Calculated properties

Crystal  Symmetry  Case  Functional  Remark  Result  measured
rocksalt SrS  Fm-3m  under 4 GPa  DFT (PBEsol)  -  calculated direct band gap 2.608 eV  SrS (NaCl structure, Fm-3m) at ambient pressure: smallest direct gap 4.83 eV (2 K, at X)
CsLuS2  R-3m  -  DFT (PBEsol)  -  elastic-constant Debye temperature TD 251.1 K  -
CuRh  P-3m1  -  DFT (PBEsol)  -  average DOS within approximately ±0.2 eV of the Fermi level 1.098 states/eV per atom; Fermi-surface average of vF 3.377 10⁵ m/s; Drude ħω_p (rms average over x, y and z) 6.194 eV; in-plane Drude plasma frequency 6.443 eV; c-axis Drude plasma frequency 5.665 eV; directionally averaged resistivity–mean free path product 6.633 10⁻¹⁶ Ω m²  -
cubic BAs  F-43m  ε_biax = +2.4% in the (111) plane, all other strains zero  PET-OMAD-S (machine-learned potential)  -  ΔE vs. the undeformed cell 16.46 meV/atom; average in-plane stress (σxx + σyy)/2 (tensile > 0) 7.609 GPa  -
half-Heusler LiZnP  -  -  PBEsol+D3(BJ)  -  orientationally averaged effective hole mass (harmonic average) 0.224 m_e  -
CaAl2Si2-type BaMg2As2  -  -  DFT (PBEsol)  -  orientationally averaged effective hole mass (harmonic average) 0.256 m_e  -
HfTiN2  P4/mmm  superlattice period 1 + 1  DFT (PBEsol)  -  average DOS within approximately ±0.4 eV of the Fermi level 0.401 states/eV per atom; Drude ħω_p (rms average over x, y and z) 7.970 eV; in-plane Drude plasma frequency 7.973 eV; c-axis Drude plasma frequency 7.965 eV; directionally averaged resistivity–mean free path product 6.263 10⁻¹⁶ Ω m²; ρλ perpendicular to the c-axis 6.281 10⁻¹⁶ Ω m²  -
B1 LiCl  -  -  DFT (PBEsol)  -  a-axis lattice constant 5.061 Å; volumetric mass density 2.172 g/cm³; mean nearest-neighbor separation 2.530 Å; distance from lithium to the closest atom in its first coordination shell 2.530 Å; maximum first-shell Li–neighbour separation r_max 2.530 Å  a = 5.15 Å (rock salt), density 2.074 g/cm³ (rock salt, 300 K, X-ray density)
Heusler ScPd2Sn  -  -  DFT (PBEsol)  -  bulk modulus B0 142 GPa  -
Cu2AlGaSe4  I-4  -  PET-OMAD-S (machine-learned potential)  -  G_Hill 26.91 GPa; VRH-averaged elastic modulus E 71.38 GPa; highest zone-center phonon frequency of the computed cell 340.1 cm^-1; ΔH_mix relative to CuGaSe2 (I-42d) and CuAlSe2 (I-42d) 1.295 meV/atom; VRH Poisson's ratio 0.327; polycrystalline longitudinal sound velocity 4.465 km s⁻¹  -
LaIn3  Pm-3m  -  rev-vdW-DF2  -  atomic volume 27.0 A^3/atom  -
B2 MgY  Pm-3m  +0.8% [110] uniaxial strain  AM05  -  atomic volume 26.8 A^3/atom  unstrained MgY (Pm-3m): volume 27.20 Å³/atom (diffraction)
Ni3Si  Pm-3m  -  DFT (PBEsol)  doubtful  electron-phonon interaction constant lambda 0.109; electronic MFP λe (T = 300 K) 10.90 nm  -
K3BrO  Pm-3m  -  HSE06@PBE  -  calculated bandgap 2.44 eV  -
SrMg3O4  Pm-3m  -  DFT-LDA  doubtful: the cell and its end members may not have kept one structure  ΔH_mix relative to SrO (Fm-3m) and MgO (Fm-3m) 357.2 meV/atom  -
Ru5Ir  R32  -  SevenNet-l3i5 (machine-learned potential)  without LO-TO splitting  top zone-centre optical mode 223 cm^-1  -